{"compound": "AlB5N6", "space_group": "Cm", "system": "+2.4% biaxial strain in the (001) plane, other dimensions held", "method": "GFN1-xTB (tight binding)", "energy relative to the unstrained cell [meV/atom]": 17.91, "mean in-plane stress, positive in tension [GPa]": 16.71}
{"compound": "gray tin (Sn)", "method": "DFT (LDA)", "volume [Å³ per atom]": 34.3, "lab value": "volume = 34.19 Å³/atom (diffraction)"}
{"compound": "MgO4SiZn", "space_group": "I2_12_12_1, No. 24", "method": "MACE-MPA-0 (machine-learned potential)", "volume [Å³ per atom]": 11.8}
{"compound": "InO6Sr2V", "space_group": "Fm-3m, No. 225", "method": "DFT (PBE)", "mean electron mass [electron masses]": 2.15}
{"compound": "Se7Te5", "space_group": "P1, No. 1", "system": "(001) plane strained biaxially by +2%", "method": "DFT (PBEsol)", "longest distance from Se to its first shell of neighbours [Å]": 2.699, "strain normal to the (001) plane [%]": -2.499}
{"compound": "AgO", "space_group": "P4_2/mmc, No. 131", "system": "(001) plane strained biaxially by +1.5%, remaining dimensions unchanged", "method": "PET-OMat-S (machine-learned potential)", "energy relative to the unstrained cell [meV/atom]": 3.876, "mean in-plane stress, positive in tension [GPa]": 2.628}
{"compound": "Se4V3", "space_group": "C2/m, No. 12", "system": "ferromagnetically ordered", "method": "DFT (PBEsol)", "calculated band gap [eV]": 0.00}
{"compound": "HfSnS4", "space_group": "R-3m", "method": "SevenNet-0 (machine-learned potential)", "energy of formation [eV per atom]": -0.78}
{"compound": "R8 Si", "space_group": "R-3, No. 148", "method": "Tersoff (force field)", "volume [Å³ per atom]": 18.2, "lab value": "Si (Fd-3m): volume = 20.02 Å³/atom (298 K, diffraction)"}
{"compound": "Sb4ScY", "space_group": "Amm2, No. 38", "system": "(100) plane strained biaxially by -1.2%", "method": "PET-OMat-S (machine-learned potential)", "volume [Å³ per atom]": 25.9}
{"compound": "CMg2SbY", "space_group": "P4/mmm, No. 123", "method": "DFT (PBEsol)", "bulk modulus [GPa]": 82}
{"compound": "CdO4PdSr2", "space_group": "P4/mmm, No. 123", "method": "DFT (r2SCAN)", "calculated band gap [eV]": 0.00}
{"compound": "Al2LuO6Sc", "space_group": "I-42m, No. 121", "method": "AM05", "mean electron mass [electron masses]": 1.23}
{"compound": "CdS", "space_group": "Cmc2_1, No. 36", "method": "DFT (PBEsol)", "density [g/cm³]": 4.823, "mean distance to the nearest neighbour [Å]": 2.526, "lattice constant a [Å]": 4.133, "lattice constant b [Å]": 7.159, "lattice constant c [Å]": 6.725, "mean distance from the Cd site to its 4 nearest neighbours [Å]": 2.528, "lab value": "CdS (wurtzite, zincblende): density = 4.82 g/cm³ (300 K)"}
{"compound": "MnNiPdPt", "space_group": "Pmmm, No. 47", "method": "PET-OMat-S (machine-learned potential)", "shear modulus (Hill average) [GPa]": 73.77, "Young's modulus (Hill average) [GPa]": 191.0, "Poisson's ratio (Hill average)": 0.294, "longitudinal speed of sound in a polycrystal [km/s]": 4.515, "transverse speed of sound in a polycrystal [km/s]": 2.437, "elastic Debye temperature [K]": 337.1}
{"compound": "Ni5Pd3", "space_group": "Pm, No. 6", "system": "(001) plane strained biaxially by -1.2%", "method": "MEAM (force field)", "volume [Å³ per atom]": 12.5}